First-principles data

Formula & Space group & Theory & Result & measured \\
\hline
trigonal Mg$_{6}$S$_{2}$Se$_{3}$Te & P3m1 & HSE06@PBE & theoretical band-gap energy 2.19 eV & - \\
Ta2TiVC4 & P2/m & PET-OMAD-S (machine-learned potential) & mean atomic volume 10.2 Å³ per atom & - \\
hexagonal LaBr3 & P63/m & PBE+D3(BJ) & theoretical band-gap energy 3.27 eV & band gap 5.9 eV \\
orthorhombic InGa$_{2}$As$_{2}$Sb & Imm2 & PET-OMat-S (machine-learned potential) & frequency of the lowest Γ-point optical mode (negative values denote imaginary frequencies) 49.40 1/cm & - \\